DFT results

We ran PBEsol on ordered Sn₀.₇₅Ge₀.₂₅Te₀.₇₅Se₀.₂₅ (#160) (biaxial ε∥ = -2%, (0001) plane) and found that its a is 8.482 Å, its unit-cell parameter c is 11.14 Å, its density ρ is 6.391 g/cc, its average nearest-neighbor distance ⟨dNN⟩ is 2.829 Å, its minimum first-shell coordination distance d_min of Sn is 2.825 Å and its largest Sn–ligand distance in the first coordination shell is 3.334 Å.
We ran GFN1-xTB (tight binding) on ordered W₀.₅Mo₀.₅Se₁.₅S₀.₅ (#156) and found that its mean atomic volume is 19 Å^3/atom.
When Bi₂OSCl₂ (#115) is calculated with PBEsol, the calculated band gap is 1.1 eV.
We ran LDA on SnGe3 (P3m1) and found that its mean atomic volume is 25 Å^3/atom.
When Sn₅PbBa₄O₁₅ (#123) is calculated with PBE, the calculated min. direct gap is 1.182 eV.
When a 2D form of CdSeMoO₆ (in-plane strain: +1.5%, biaxial) is calculated with r2SCAN, the ionization potential (IP) is 8.9 eV.
When InHgO (P4/mmm) is calculated with AM05, the mean atomic volume is 19 Å^3/atom.
When HgB₂TiO₆ (#148) (biaxial ε∥ = +1.5%, (0001) plane) is calculated with GW (G0W0@PBEsol), the calculated min. direct gap is 4.096 eV.
When Pb₂CoMnGd₂ (#115) is calculated with LDA (VWN), the magnetic moment is 3.0 μB/atom.
We ran r2SCAN on TaW₂VO₈ (#35) and found that its mean atomic volume is 11 Å^3/atom.
We ran LDA on Ni₃Co₃FeMn (#166) and found that its magnetic moment is 1.2 μB/atom.
We ran PBEsol on BiCuSeO (P4/nmm) (at 5 GPa) and found that its mean atomic volume is 16 Å^3/atom.
When ScYO₃ (#155) is calculated with LDA, the calculated band gap is 4.4 eV. As measured, ScYO3 (amorphous) has a band gap of 6.0 eV (film).
When Hf₂TiC₂N (#107) is calculated with PBEsol, the a is 3.165 Å, the unit-cell parameter c is 13.48 Å, the density ρ is 10.89 g/cc, the average nearest-neighbor distance ⟨dNN⟩ is 2.209 Å, the minimum first-shell coordination distance d_min of N is 2.220 Å and the largest N–ligand distance in the first coordination shell is 2.328 Å.
We ran PBE on ordered Si₀.₅Ge₀.₅ (#51) and found that its bulk modulus B0 is 75 GPa.
When rock-salt ZrN (Fm-3m) (+0.75% biaxial strain in the (001) plane) is calculated with AM05 (remark: without LO-TO splitting), the top zone-centre optical mode is 507 cm⁻¹.
When M'-LuTaO4 (P2/c) is calculated with PBEsol, the mean atomic volume is 12 Å^3/atom. Experimentally, LuTaO4 (P2/c) has a volume of 11.92 Å³/atom (diffraction).
When Co4Cu (Cm) (-2% uniaxial strain along [100]) is calculated with PBEsol, the average DOS within approximately ±0.2 eV of the Fermi level is 0.977 states/eV per atom, the spin polarization near EF is -65.38 %, the maximum spin magnetic moment on a single atom is 1.551 μB, the total energy per atom referenced to zero strain is 3.443 meV atom⁻¹ and the uniaxial normal stress (compression negative) is -5.269 GPa.
We ran PBEsol on ordered Al₀.₂₅In₀.₂₅Ga₀.₅P₀.₇₅As₀.₂₅ (#44) and found that its formation enthalpy is -0.3 eV per atom.
When ordered PbZr₀.₅Ti₀.₅O₃ (#25) is calculated with PBE, the lowest zone-center optical phonon frequency (negative if imaginary) is 45.31 cm⁻¹, the average high-frequency dielectric constant is 6.144 and the static refractive index n(0) averaged over directions is 2.479. Measurements on PbZr0.5Ti0.5O3 (alloy, P4mm) find a refractive index of 2.54 (film, ellipsometry at 633 nm). Measurements on PbZr0.5Ti0.5O3 (perovskite, P4mm) find an electronic permittivity of 5.64 (film, spectroscopic ellipsometry).
We ran revPBE on AuInSb₂ (#156) and found that its average DOS within approximately ±0.2 eV of the Fermi level is 0.633 states/eV per atom and its ⟨vF⟩ is 5.458 10⁵ m/s.
When InB₅P₆ (#8) is calculated with PBE, the mean atomic volume is 14 Å^3/atom.
When HfZr₂O₆ (#164) is calculated with r2SCAN, the hole conductivity effective mass (directional harmonic mean) is 0.713 m0.
We ran PBEsol on cubic perovskite TiPbO₃ (P = 8 GPa) (remark: without LO-TO splitting) and found that its top zone-centre optical mode is 544 cm⁻¹. In experiments on TiPbO3 (tetragonal, P4mm) at ambient pressure, the highest zone-centre phonon is 794 cm⁻¹ (single crystal, A1(LO3) mode, Raman).